{"formula": "Cs2ZnBr4", "sg": "Pnma", "case": "+1% uniaxial strain along [010]", "xc": "r2SCAN", "lattice parameter along the a axis [angstrom]": 10.28, "b-axis length [angstrom]": 7.826, "c-axis length [angstrom]": 13.50, "density ρ [g/cc]": 3.981, "mean nearest-neighbor separation [angstrom]": 2.777, "smallest first-neighbour distance of zinc [angstrom]": 2.407, "experimental value": "Cs2ZnBr4 (Pnma): a = 10.196, b = 7.77, c = 13.517 Å (diffraction, on the paper's own axes)"}
{"formula": "V3Ta2CN4", "sg": "Cm", "xc": "PET-MAD-S 1.6 (machine-learned potential)", "formation energy from the elements [eV per atom]": -1.2}
{"formula": "ZrSn3S8", "sg": "R-3m", "xc": "PBE", "lattice parameter along the a axis [angstrom]": 7.470, "c-axis length [angstrom]": 18.25, "density ρ [g/cc]": 3.976, "mean nearest-neighbor separation [angstrom]": 2.600, "smallest first-neighbour distance of sulfur [angstrom]": 2.598, "longest center-to-vertex distance in the S coordination polyhedron [angstrom]": 2.607}
{"formula": "ZnCdO2", "sg": "P3m1", "case": "ε_[0001] = -3%, uniaxial", "xc": "PBEsol", "strain energy [meV/atom]": 4.079, "uniaxial stress σ (positive in tension) [GPa]": -2.865}
{"formula": "LiInSe2", "sg": "P3m1", "xc": "LDA", "remark": "doubtful: the gap is so narrow that the bands may be crossed or inverted", "calculated VBM–CBM gap [eV]": 0.1, "experimental value": "LiInSe2 (Pna21): band gap 2.85 eV"}
{"formula": "TiAl2PbO6", "sg": "P4/mmm", "case": "2.5 GPa", "xc": "mBJ", "remark": "doubtful", "conduction-band effective mass [m₀]": 1.10}
{"formula": "Al3YN4", "sg": "Cmmm", "xc": "LDA", "calculated VBM–CBM gap [eV]": 1.6}
{"formula": "Co3Nb3Ge2Si", "sg": "P-62m", "xc": "PET-OMat-S (machine-learned potential)", "incompressibility [GPa]": 188}
{"formula": "CrMnSr2O6", "sg": "P4/mmm", "xc": "PBE", "total magnetic moment per atom [μ_B/atom]": 0.5}
{"formula": "NaYNi4Si2", "sg": "P-6m2", "xc": "PBEsol", "formation energy from the elements [eV per atom]": -0.5}
{"formula": "MoWSTe3", "sg": "P3m1", "case": "ε_[1-100] = +1%, uniaxial", "xc": "rVV10", "lattice parameter along the a axis [angstrom]": 3.517, "c-axis length [angstrom]": 13.79, "density ρ [g/cc]": 7.857, "mean nearest-neighbor separation [angstrom]": 2.664, "smallest first-neighbour distance of molybdenum [angstrom]": 2.744, "longest center-to-vertex distance in the Mo coordination polyhedron [angstrom]": 2.756}
{"formula": "MoTa2C3", "sg": "C2/m", "case": "ε_[001] = -1.5%, uniaxial", "xc": "PET-OMat-S (machine-learned potential)", "strain energy [meV/atom]": 3.507, "uniaxial stress σ (positive in tension) [GPa]": -6.841}
{"formula": "rhombohedral barium titanium oxide", "xc": "LAK", "energy per atom referenced to the Amm2 structure [meV/atom]": -0.25}
{"formula": "AlB7N8", "sg": "Cmm2", "case": "ε_[100] = -0.5%, uniaxial", "xc": "GFN1-xTB (tight binding)", "remark": "doubtful", "hole effective mass mh* harmonically averaged over directions [m₀]": 1.013}
{"formula": "TiMoN2", "sg": "P-3m1", "xc": "PBE", "average DOS within approximately ±0.2 eV of the Fermi level [states/eV per atom]": 0.296, "average Fermi velocity [10⁵ m/s]": 3.576}
{"formula": "alpha-caesium chloride", "case": "2 GPa", "xc": "PBEsol", "calculated VBM–CBM gap [eV]": 5.1, "experimental value": "CsCl (Pm-3m) at ambient pressure: band gap 8.3 eV"}
{"formula": "Ga2InN3", "sg": "I-4m2", "xc": "PBE", "hole effective mass mh* harmonically averaged over directions [m₀]": 0.169}
{"formula": "β-PtTi", "xc": "r²SCAN+rVV10", "average DOS within approximately ±0.2 eV of the Fermi level [states/eV per atom]": 1.312, "average Fermi velocity [10⁵ m/s]": 4.094}
{"formula": "smithsonite (ZnCO3)", "sg": "R-3c", "case": "+0.5% biaxial strain in the (0001) plane", "xc": "PBEsol", "lowest zone-centre optic mode frequency (negative when imaginary) [cm^-1]": 149.0, "average electronic part of the relative permittivity": 3.489, "direction-averaged n(0)": 1.868, "refractive index difference ne − no": -0.260, "experimental value": "unstrained ZnCO3 (R-3c): refractive index 1.7; unstrained ZnCO3 (smithsonite, R-3c): size of the birefringence 0.23 (at 589 nm)"}
{"formula": "B2AlSb3", "sg": "Imm2", "xc": "HSE06@PBE", "calculated VBM–CBM gap [eV]": 0.7}
{"formula": "BiAlCa4", "sg": "P4mm", "xc": "r2SCAN", "formation energy from the elements [eV per atom]": -0.5}
{"formula": "NbTaRb2O6", "sg": "P4/mmm", "xc": "r2SCAN", "cell volume per atom [A^3/atom]": 13}
{"formula": "TiTaC2", "sg": "Pmmn", "case": "+4.5% shear strain between [001] and [100]", "xc": "r²SCAN+rVV10", "calculated VBM–CBM gap [eV]": 0.0}
{"formula": "In2Cu3Ni3", "sg": "R-3m", "xc": "LDA (VWN)", "average DOS within approximately ±0.2 eV of the Fermi level [states/eV per atom]": 0.535}